Simulation summary

| crystal | space group | system | functional | result | lab value |
|---|---|---|---|---|---|
| AgCl<sub>7</sub>In<sub>2</sub> | R-3m, #166 | - | vdW-DF-cx | enthalpy of formation -0.93 eV atom⁻¹ | - |
| MgPSe<sub>3</sub> | R-3, #148 | - | r²SCAN+D3(BJ) | enthalpy of formation -0.74 eV atom⁻¹ | - |
| FeIrPt6 | #139 | +1% biaxial strain in the (001) plane | DFT-PBEsol | DOS near E<sub>F</sub> (about ±0.2 eV) 0.906 states/eV per atom; spin polarization near E<sub>F</sub> 11.27 %; max. atomic spin moment m<sub>s</sub> 3.134 Bohr magnetons; magnetocrystalline anisotropy energy (positive for an easy axis) -0.398 meV atom⁻¹; magneto-crystalline anisotropy energy (MAE) per volume (positive values favour an easy axis) -4.352 MJ/m³; orbital moment m<sub>orb</sub> of the most strongly magnetic element 0.073 Bohr magnetons | - |
| LaPRh | P6<sub>3</sub>/mmc, #194 | - | DFT-r2SCAN | compression modulus 122 GPa | - |
| CrIn<sub>2</sub>Ir<sub>2</sub>NiTi<sub>2</sub> | P-4m2, #115 | - | DFT (LDA) | volume per atom 14.5 Å3/atom | - |
| RaN2 | C2/c | -0.75% biaxial strain in the (010) plane | DFT-r2SCAN | longest Ra bond length in the first coordination shell 3.132 Å; (010) out-of-plane strain 0.762 % | - |
| InSSc<sub>2</sub> | R3m, #160 | - | DFT-PBEsol | volume per atom 20.3 Å3/atom | - |
| Al<sub>5</sub>IrTi<sub>2</sub> | C2/m, #12 | - | DFT-PBEsol | compression modulus 136 GPa | - |
| InSc<sub>2</sub>Ti | P4/mmm, #123 | on the lattice of Sc2ZrIn | DFT-PBEsol | compression modulus 60 GPa | - |
| LuFeNO | P4/mmm | spins parallel | DFT-r2SCAN | magnetization M 1.00 μ_B/atom | - |
| Ca<sub>3</sub>NP<sub>2</sub>Y | Immm, #71 | +1.5% uniaxial strain along [001] | QSGW | calculated energy band gap 1.88 eV | - |
| PtAgCu2Al6 | P3m1 | - | TM | volume per atom 15.5 Å3/atom | - |
| Br<sub>2</sub>Ga | C2/m, #12 | - | DFT (LDA) | volume per atom 29.0 Å3/atom | - |
| Mn3Co2Ni7 | Pmmm | at 4 GPa | DFT-r2SCAN | DOS near E<sub>F</sub> (about ±0.4 eV) 0.721 states/eV per atom; spin polarization near E<sub>F</sub> -32.01 %; max. atomic spin moment m<sub>s</sub> 3.448 Bohr magnetons | - |
| CaN<sub>2</sub>Ti | I4<sub>1</sub>/amd, #141 | - | DFT-r2SCAN | volume per atom 11.8 Å3/atom | CaN2Ti (Pmmn): volume 13.41 Å³/atom (293 K, diffraction) |
| Ga<sub>6</sub>InP<sub>4</sub>Sb<sub>3</sub> | Cm, #8 | +0.5% uniaxial strain along [010] | SevenNet-l3i5 (machine-learned potential) | volume per atom 25.1 Å3/atom | - |